DFT results

According to PET-OMat-S+D3(BJ) (machine-learned potential), CI4 (I-42m) has a mean atomic volume of 36.0 Å3/atom. At the rVV10 level, the iron nickel silicide Fe2Ni9Si (P4/mmm) shows a heat of formation of -0.17 eV atom⁻¹. According to HSE06, YPd2Sn2 (P4/nmm) has a heat of formation of -0.87 eV atom⁻¹. According to HISS, the silver uranium fluoride Ag2UF6 (P-62m) has a calculated energy band gap of 4.50 eV. According to PBEsol, tetragonal YOF has a lowest q = 0 optical phonon frequency ν_opt (minus sign if imaginary) of 131.1 cm-1. According to r2SCAN, the cobalt tungsten silicide Co5WSi4 (P4/mmm) has a mean atomic volume of 10.9 Å3/atom. According to HSE06, ordered Hf0.25Zr0.5Ti0.25O2 (C222) (+1.5% biaxial strain in the (010) plane) has a calculated energy band gap of 4.36 eV. At the SevenNet-l3i5 (machine-learned potential) level, intermetallic Nb5MoCo4 (P4/mmm) shows a mean atomic volume of 15.1 Å3/atom. According to SevenNet-l3i5 (machine-learned potential), the magnesium titanium chloride MgTiCl6 (R-3) has a mean atomic volume of 23.6 Å3/atom. According to vdW-DF2, trigonal Se has a calculated E_g^dir of 0.748 eV. Measurements on it find a smallest direct gap of 1.95 eV (at an unstated temperature). According to r2SCAN, the barium strontium rhodium hydride BaSrRhH5 (Imm2) (-1.2% uniaxial strain along [100]) has a mean atomic volume of 14.9 Å3/atom. At the LDA level, ordered Sc0.5Ga0.5N (R-3m) (remark: doubtful: it includes the strain energy of another functional's geometry) shows a heat of formation of -1.30 eV atom⁻¹. At the PBEsol level, double perovskite NaLa2TaO6 (+1.6% biaxial strain in the (100) plane) shows a strain energy per atom of 3.999 meV per atom and a ⟨σ_∥⟩ (tension positive) of 3.104 GPa. According to HSE06, the calcium zinc sulfide CaZn2S3 (C2/m) (remark: without LO-TO splitting) has a highest Γ-point phonon frequency of 308 cm-1. At the MACE-MPA-0+D3(BJ) (machine-learned potential) level, Cu2MnI4 (Fmm2) shows a mean atomic volume of 30.3 Å3/atom. According to r2SCAN+rVV10, Mg2Ge5ZnO8 (P4mm) (at 1.5 GPa) has a calculated energy band gap of 0.36 eV. According to rVV10, C24H18N6 (P-1) has a lowest q = 0 optical phonon frequency ν_opt (minus sign if imaginary) of 31.20 cm-1. At the PBEsol level, intermetallic MnCo2Zn3 (Cmmm) (+1% biaxial strain in the (001) plane) shows a lattice parameter a of 3.654 Å, a length of lattice vector b of 10.95 Å, a cell parameter along the c axis of 3.615 Å, a ρ of 8.472 g/cm^3, a mean distance to the closest neighbouring atom of 2.549 Å and a minimum first-shell distance around Co of 2.549 Å. According to PBEsol, the sodium gold cobalt oxide Na2AuCoO4 (Pm) (-2% biaxial strain in the (100) plane) has a maximum local spin moment of 1.487 μ_B, a strain energy per atom of 4.028 meV per atom and a ⟨σ_∥⟩ (tension positive) of -2.103 GPa. At the RPA@r2SCAN level, intermetallic Sr2Ni2Al (Immm) shows a heat of formation of -0.19 eV atom⁻¹. At the HSE12s level, the manganese cobalt silicide Mn2Co3Si (P6_3/mmc) shows a calculated energy band gap of 0.00 eV. At the PET-MAD-S 1.6 (machine-learned potential) level, Hf4PtSe5Te5 (P3m1) (remark: doubtful: it includes the strain energy of another functional's geometry) shows a heat of formation of -1.10 eV atom⁻¹. At the PET-MAD-S 1.6 (machine-learned potential) level, InGa6As5Sb2 (Imm2) shows an incompressibility of 57 GPa. According to PBEsol, RuCo3NiAg3 (P1) (P1 order with 47% unlike pairs) has a heat of formation of 0.34 eV atom⁻¹. According to r2SCAN, the indium copper sulfide InCuS (R-3m) has a mean atomic volume of 22.4 Å3/atom. According to MS1, Al6NP4As (P3m1) (at 6 GPa) has a calculated E_g^dir of 0.693 eV. According to r2SCAN, Pb2CuFeO3S (P4/nmm) has a magnetic moment per atom of 0.60 μ_B/atom. At the PBEsol level, intermetallic CoRu2Pd (P4/mmm) shows a heat of formation of 0.21 eV atom⁻¹. At the r2SCAN+D3(BJ) level, TeBr (P-1) (on the lattice of TeI) shows a hole effective mass (harmonic mean over directions) of 2.285 mₑ. At the r2SCAN level, intermetallic IrRhGa4 (P4/mmm) shows a heat of formation of -0.47 eV atom⁻¹. According to r2SCAN+rVV10, the chromium silver selenide Cr3AgSe8 (C2/m) (spins ferromagnetic) has a calculated energy band gap of 0.00 eV. According to r2SCAN, Pb4CdSe2Te3 (R3m) (on the lattice of Hg4CdSe2Te3) has a mean distance to the closest neighbouring atom of 2.856 Å and an average Pb-site bond length (4 nearest neighbors) of 2.960 Å.